{"formula": "MnP-type platinum monogermanide", "sg": "Pnma, orthorhombic", "measured": "volume 16.08 Å³/atom (diffraction)", "xc": "DFT-LDA", "cell volume per atom [Å³ per atom]": 15.8}
{"formula": "hexagonal TaWMo2Se8", "sg": "P-6m2, hexagonal", "case": "-0.5% (11-20) biaxial strain", "xc": "PBE+D3(BJ)", "cell volume per atom [Å³ per atom]": 20.0}
{"formula": "WC-type vanadium nitride", "xc": "TPSS", "energy relative to the rock-salt phase [meV atom⁻¹]": -206.4}
{"formula": "MnRh6Co", "sg": "P-6m2", "case": "-3.6% uniaxial strain along [1-100]", "xc": "GGA-PBE", "magnetic moment per atom [Bohr magnetons per atom]": 0.04}
{"formula": "tetragonal Sr2PbSnO6", "sg": "P4/mmm, tetragonal", "case": "at the lattice parameters of Ba2PbSnO6", "xc": "GGA-PBEsol", "remark": "doubtful", "density of electronic states g(E) within roughly 0.2 eV on either side of the Fermi level [states/eV per atom]": 0.053}
{"formula": "tetragonal Ba2TiMoO6", "sg": "P4/mmm, tetragonal", "xc": "GGA-PBE", "lattice constant a [angstrom]": 4.026, "c lattice constant [angstrom]": 8.139, "mass per unit volume [g/cm3]": 6.477, "mean nearest-neighbour (NN) spacing [angstrom]": 2.176, "minimum first-shell coordination distance d_min of Mo [angstrom]": 2.013, "longest Mo bond length in the first coordination shell [angstrom]": 2.050}
{"formula": "orthorhombic BiNbO4 (bismuth niobate)", "sg": "Cmmm, orthorhombic", "measured": "BiNbO4 (phase not stated): density 7.297 g/cm³ (from XRD lattice parameters)", "xc": "GGA-PBEsol", "mass per unit volume [g/cm3]": 7.228, "mean nearest-neighbour (NN) spacing [angstrom]": 2.035, "lattice constant a [angstrom]": 7.180, "b-axis lattice constant [angstrom]": 7.270, "c lattice constant [angstrom]": 3.221, "average of the 6 shortest interatomic distances from the Nb site [angstrom]": 2.010}
{"formula": "Nb2MoS4Se2", "case": "sheet", "xc": "PW91", "remark": "doubtful", "E_vac − E_CBM [eV]": 5.85}
{"formula": "orthorhombic GaVS4", "sg": "Cmcm, orthorhombic", "xc": "PET-OMAD-S (machine-learned potential)", "cell volume per atom [Å³ per atom]": 20.4}
{"formula": "orthorhombic SnSi2O6", "sg": "C222, orthorhombic", "case": "+1.6% (001) biaxial strain", "xc": "HSE06@PBE", "calculated bandgap [eV]": 5.16}
{"formula": "trigonal Ga2PSb", "sg": "P3m1, trigonal", "case": "+2% (0001) biaxial strain, out-of-plane dimension fixed", "xc": "SevenNet-0 (machine-learned potential)", "E_strain [meV atom⁻¹]": 5.872, "mean in-plane stress σ_∥ (positive = tensile) [GPa]": 1.767}
{"formula": "LiLaO2", "sg": "P4/mmm", "xc": "PBE+D3(BJ)", "mass per unit volume [g/cm3]": 5.811, "mean nearest-neighbour (NN) spacing [angstrom]": 2.127, "lattice constant a [angstrom]": 3.968, "c lattice constant [angstrom]": 3.227, "average of the 4 shortest interatomic distances from the La site [angstrom]": 2.557}
{"formula": "monoclinic TiRuIr2Si8", "sg": "P2/m, monoclinic", "case": "pressure: 4 GPa", "xc": "vdW-DF-cx", "density of electronic states g(E) within roughly 0.4 eV on either side of the Fermi level [states/eV per atom]": 0.380}
{"formula": "cubic NiSi (nickel monosilicide)", "sg": "Pm-3m, cubic", "case": "at the lattice parameters of NiGa", "xc": "GGA-PBE", "mean nearest-neighbour (NN) spacing [angstrom]": 2.529, "average of the 8 shortest interatomic distances from the Si site [angstrom]": 2.529}
{"formula": "tetragonal WPt", "sg": "P4/mmm, tetragonal", "case": "uniaxially strained by -1.5% along [110]", "xc": "GGA-PBE", "lowest optical phonon frequency at Γ (imaginary shown as negative) [cm-1]": 98.93}
{"formula": "Mg3Zn2CdO6", "sg": "Pm", "xc": "r2SCAN meta-GGA", "lattice constant a [angstrom]": 5.674, "b-axis lattice constant [angstrom]": 3.275, "c lattice constant [angstrom]": 8.089, "mass per unit volume [g/cm3]": 4.552, "mean nearest-neighbour (NN) spacing [angstrom]": 1.984, "conventional unit cell angle β [degrees]": 90.16}
{"formula": "trigonal HfSSe", "sg": "P3m1, trigonal", "xc": "optB88-vdW", "lowest optical phonon frequency at Γ (imaginary shown as negative) [cm-1]": 110.2}
{"formula": "ZrS2", "sg": "P-3m1", "xc": "TASK", "conduction-band effective mass [mₑ]": 0.64}
{"formula": "Ru2CuNi", "sg": "Pmmm", "xc": "GGA-PBEsol", "lattice constant a [angstrom]": 2.564, "b-axis lattice constant [angstrom]": 3.733, "c lattice constant [angstrom]": 5.113, "mass per unit volume [g/cm3]": 11.01, "mean nearest-neighbour (NN) spacing [angstrom]": 2.535, "minimum first-shell coordination distance d_min of Cu [angstrom]": 2.557}
{"formula": "NbOS", "case": "sheet, in-plane strain: +1.2%, biaxial", "xc": "r2SCAN meta-GGA", "remark": "doubtful", "work function [eV]": 6.16}
{"formula": "cubic Cs2AuTiF6", "sg": "Fm-3m, cubic", "case": "pressure: 3 GPa", "xc": "GGA-PBEsol", "lattice constant a [angstrom]": 9.014, "mass per unit volume [g/cm3]": 5.665, "mean nearest-neighbour (NN) spacing [angstrom]": 2.215, "average of the 6 shortest interatomic distances from the Au site [angstrom]": 2.637}
{"formula": "tetragonal Fe5CoPtCu", "sg": "P4/mmm, tetragonal", "xc": "r2SCAN meta-GGA", "calculated bandgap [eV]": 0.00}
{"formula": "tetragonal Zr2PbSiO8", "sg": "I-4m2, tetragonal", "case": "+2.4% [001] uniaxial strain, lateral dimensions fixed", "xc": "PBE0@PBE", "calculated bandgap [eV]": 4.32}
{"formula": "tetragonal Cs2SnGeBr6", "sg": "P4/m, tetragonal", "case": "+1.6% (100) biaxial strain", "xc": "SevenNet-l3i5 (machine-learned potential)", "E_strain [meV atom⁻¹]": 2.098, "mean in-plane stress σ_∥ (positive = tensile) [GPa]": 0.533}
{"formula": "Sb2SSeI2", "sg": "P21/m", "xc": "PBE+D3(BJ)", "lattice constant a [angstrom]": 8.528, "b-axis lattice constant [angstrom]": 4.083, "c lattice constant [angstrom]": 10.26, "mass per unit volume [g/cm3]": 5.655, "mean nearest-neighbour (NN) spacing [angstrom]": 2.765, "conventional unit cell angle β [degrees]": 91.03}
{"formula": "tetragonal W2SeO9", "sg": "P4/mmm, tetragonal", "xc": "TPSS", "calculated bandgap [eV]": 0.00}
{"formula": "α-quartz germanium dioxide", "sg": "P3221, trigonal", "case": "uniaxially strained by -1.5% along [1-100]", "measured": "unstrained GeO2 (hexagonal quartz-like, P3121): density 4.28 g/cm³; unstrained GeO2 (α-quartz type, P3121): a = 4.987, c = 5.652 Å (299 K)", "xc": "GGA-PBEsol", "lattice constant a [angstrom]": 4.937, "c lattice constant [angstrom]": 5.705, "mass per unit volume [g/cm3]": 4.287, "mean nearest-neighbour (NN) spacing [angstrom]": 1.752, "minimum first-shell coordination distance d_min of Ge [angstrom]": 1.751, "longest Ge bond length in the first coordination shell [angstrom]": 1.758}
{"formula": "tetragonal ZrTiN2", "sg": "P4/mmm, tetragonal", "xc": "SevenNet-0 (machine-learned potential)", "elastic stiffness constant C44 [GPa]": 75.58, "Poisson's ratio (Voigt–Reuss–Hill average)": 0.314, "isotropic aggregate V_P [km s⁻¹]": 8.232, "transverse acoustic velocity v_T in polycrystalline form [km s⁻¹]": 4.289, "Debye characteristic temperature from elastic data [K]": 640.5}
{"formula": "C (carbon)", "case": "sheet", "xc": "GGA-PBEsol", "lattice constant a [angstrom]": 2.461, "mean nearest-neighbour (NN) spacing [angstrom]": 1.421, "thickness excluding van der Waals radii [angstrom]": 0.000}
{"formula": "orthorhombic Ni2AuIn3", "sg": "Cccm, orthorhombic", "xc": "DFT-LDA", "density of electronic states g(E) within roughly 0.4 eV on either side of the Fermi level [states/eV per atom]": 0.448}
{"formula": "trigonal W2Mo2S7Se", "sg": "P3m1, trigonal", "xc": "HSE06@PBE", "calculated bandgap [eV]": 1.28}
{"formula": "Y2Mg3Ag5", "sg": "Amm2", "xc": "optB88-vdW", "density of electronic states g(E) within roughly 0.2 eV on either side of the Fermi level [states/eV per atom]": 0.712}